Cs2NaGaCl6 (R-3m, rhombohedral)
functional: DFT-PBE
mean atomic volume: 30.0 A^3/atom

α-PbF2 (Pnma)
functional: DFT-r2SCAN
mean atomic volume: 15.9 A^3/atom
experimental value: volume = 16.01 Å³/atom (diffraction)